Calculated properties

[r²SCAN] Mg2Sc6O (space group Fm-3m), (110) in-plane biaxial strain of -3%: volume = 20.0 Å³/atom
[HSE06+D3] C6H8N8O8 (space group C2/m): volume = 9.6 Å³/atom; vs experiment: volume 9.69 Å³/atom (294 K, diffraction)